| compound | symmetry | case | theory | remark | result | observed |
|---|---|---|---|---|---|---|
| Zn₂Cd₄SeTe₅ | Pmm2, No. 25 | +2.4% biaxial strain in the (010) plane, other dimensions held | r2SCAN meta-GGA | - | theoretical band gap Eg 0.90 eV | - |
| GeSSe | - | 2D slab | DFT (PBEsol) | - | cell length a 3.477 Å; minimum distance from S to its nearest neighbors 2.431 Å; maximum distance from S to its first-shell neighbors 2.431 Å | - |
| Na₆SbBi | P-6m2, No. 187 | -0.5% uniaxial strain along [1-100] | PET-MAD-S 1.6 (machine-learned potential) | without LO-TO splitting | highest Γ-point phonon frequency 198 cm⁻¹ | - |
| Mg₃ScAg₄ intermetallic | Im-3m, No. 229 | - | MS2 | - | density of states at the Fermi energy 0.569 states/eV per atom | - |
| ordered Hg₀.₅Mg₀.₅Se₀.₅Te₀.₅ | R3m, No. 160 | +2.25% shear strain between [11-20] and [0001] | DFT (PBEsol) | - | theoretical band gap Eg 0.22 eV | - |
| Sc₂In intermetallic | P6₃/mmc, No. 194 | -2.4% biaxial strain in the (10-10) plane | PET-OMAD-S (machine-learned potential) | - | average volume per atom 21.6 A^3/atom | - |
| ordered CuTe₀.₅Se₀.₅ | P-6m2, No. 187 | -3% biaxial strain in the (0001) plane | MACE-MPA-0 (machine-learned potential) | doubtful: it relaxed to a cell whose proportions differ from the given one's by over 8% | E(ε) − E(0) 7.770 meV/atom; mean in-plane stress σ∥ (positive = tensile) -2.177 GPa | - |
| CrVO4 | Cmmm | started as P2/m | DFT (PBE) | - | theoretical band gap Eg 0.00 eV | CrVO4 (Cmcm): optical gap 2.62 eV (from a Tauc plot for direct transitions, at room temperature, by optical absorption, on a pressed polycrystalline pellet) |
| cubic strontium zirconate | - | - | SCAN | - | K0 168 GPa | SrZrO3 (Pnma): bulk modulus 157 GPa (powder, quoted from McKnight et al. and Knight and Bull) |
| Na₂W₃O₉ (sodium tungsten oxide) | P-3m1, No. 164 | - | PET-OMAD-S (machine-learned potential) | - | average volume per atom 12.3 A^3/atom | - |
| ordered Sc₀.₅In₀.₅N | R-3m, No. 166 | - | AM05 | - | average volume per atom 12.0 A^3/atom | - |
| zinc-blende beryllium selenide | - | -3.6% uniaxial strain along [111], other dimensions held | rSCAN | - | E(ε) − E(0) 13.06 meV/atom; uniaxial stress (+ tensile, − compressive) -6.866 GPa | - |
| rutile (titanium dioxide) | - | at 3 GPa | DFT (PBE) | - | change in cell volume -1.419 % | - |
| Pt₂CuAl₅ intermetallic | Pm, No. 6 | - | DFT (PBEsol) | - | near-Fermi-level density of states (DOS, window half-width ≈ 0.2 eV) 0.285 states/eV per atom | - |
| Rb₃GdCl₆ (rubidium gadolinium chloride) | Fm-3m, No. 225 | - | PBE+U | - | magnetic moment 0.70 Bohr magnetons per atom | - |
| SiGe3 | P3m1 | - | PET-MAD-S 1.6 (machine-learned potential) | - | average volume per atom 22.1 A^3/atom | - |
| Zn₄InGaO₇ (zinc indium gallium oxide) | P6₃/mmc, No. 194 | -2.4% biaxial strain in the (0001) plane | DFT (PBE) | - | E(ε) − E(0) 11.48 meV/atom; mean in-plane stress σ∥ (positive = tensile) -6.525 GPa | - |
| Ti₄FeIr₂Co intermetallic | R-3m, No. 166 | - | MACE-MPA-0 (machine-learned potential) | - | ΔHf -0.66 eV/atom | - |
| AuScSe₂ (gold scandium selenide) | P3m1, No. 156 | - | PET-MAD-S 1.6 (machine-learned potential) | - | elastic stiffness coefficient c44 7.77 GPa | - |
| B20 CoSi | P213 | +1% biaxial strain in the (001) plane, other dimensions held | PET-OMat-S (machine-learned potential) | - | E(ε) − E(0) 3.320 meV/atom; mean in-plane stress σ∥ (positive = tensile) 4.761 GPa | - |
| SnPbZrTiO₆ | Imm2, No. 44 | -1.2% biaxial strain in the (001) plane | DFT (PBEsol) | - | average volume per atom 13.4 A^3/atom | - |
| kalsilite (KAlSiO4) | P63 | -1% biaxial strain in the (11-20) plane | PET-OMAD-S (machine-learned potential) | - | average volume per atom 14.3 A^3/atom | unstrained KAlSiO4 (P63): volume 14.35 Å³/atom (diffraction) |
| ordered Ti₀.₅Hf₀.₅N | P-6m2, No. 187 | - | DFT (PBEsol) | - | near-Fermi-level density of states (DOS, window half-width ≈ 0.2 eV) 0.494 states/eV per atom; Fermi-surface average of vF 4.995 10⁵ m/s | - |
| ordered InGa₀.₅Al₀.₅S₃ | P-6m2, No. 187 | at 2 GPa | HSE06@PBE | - | theoretical minimum vertical band gap 1.220 eV | - |
| CsZnNiF₆ (cesium zinc nickel fluoride) | Imma, No. 74 | - | PBE+U | - | magnetic moment 0.00 Bohr magnetons per atom | - |
| HfMoS₄ (hafnium molybdenum sulfide) | P-6m2, No. 187 | - | MS2 | doubtful | near-Fermi-level density of states (DOS, window half-width ≈ 0.2 eV) 0.109 states/eV per atom | - |
| gamma-CuI | F-43m | - | DFT (PBE) | - | electron effective mass 0.15 m₀ | electron mass 0.3 m_e (γ, zincblende) |
| MoReS₄ (molybdenum rhenium sulfide) | P-3m1, No. 164 | - | PBE+D3(BJ) | - | near-Fermi-level density of states (DOS, window half-width ≈ 0.4 eV) 0.461 states/eV per atom | - |
| ordered In₀.₂₅Al₀.₇₅P₀.₂₅As₀.₇₅ | Pm, No. 6 | -2.4% uniaxial strain along [001] | PBE0 | - | theoretical band gap Eg 2.57 eV | - |
| sodium bromide | P6₃/mmc, No. 194 | started as P-62m | PET-MAD-S 1.6 (machine-learned potential) | - | Debye temperature (elastic) 195.7 K | NaBr (NaCl structure, Fm-3m): Debye temperature 224 K (from elastic constants, near 0 K) |
| gamma-CuBr | F-43m | -1% uniaxial strain along [111] | PBE+D3(BJ) | without LO-TO splitting | highest Γ-point phonon frequency 155 cm⁻¹ | unstrained CuBr (F-43m): highest zone-centre phonon 135 cm⁻¹ (77 K, inelastic neutron scattering) |
| copper aluminum oxide | R3m, No. 160 | - | rigid-ion Morse (force field) | without LO-TO splitting | highest Γ-point phonon frequency 855 cm⁻¹ | CuAlO2 (delafossite, R-3m): highest zone-centre phonon 767 cm⁻¹ (powder, Raman spectroscopy) |